Experimentally, ZnCN2 (I-42d) at ambient pressure has a volume of 13.16 Å³/atom (293 K, diffraction). ZnCN₂ (zinc cyanamide) (space group I-42d, #122) (4 GPa) was studied in MACE-MPA-0 (machine-learned potential), where its mean atomic volume equals 12.8 Å3/atom. Within WC, Sc₂CuAsS₂ (space group I-4m2, #119) is found to have a mean atomic volume of 22.6 Å3/atom. Within SevenNet-0 (machine-learned potential), NaBC (space group P6₃/mmc, #194) is found to have a mean atomic volume of 9.7 Å3/atom. In the lab, WOCl4 (I4) shows a volume of 23.94 Å³/atom (diffraction). Within vdW-DF2, WOCl4 (space group I4) is found to have a mean atomic volume of 24.8 Å3/atom. HfLa₂MgO₆ (space group R3, #146) was studied in r2SCAN (remark: doubtful), where its mean atomic volume equals 13.1 Å3/atom. CdZn₂TeO₆ (space group R3, #146) was studied in r2SCAN, where its mean atomic volume equals 11.6 Å3/atom. Sc3Ag2Zn (space group P4/mmm) was studied in MACE-MPA-0 (machine-learned potential), where its mean atomic volume equals 19.9 Å3/atom. Within r2SCAN, Ag₂BaBr₈ (space group I422, #97) (remark: doubtful: it relaxed to a cell whose proportions differ from the given one's by over 8%) is found to have a mean atomic volume of 33.8 Å3/atom.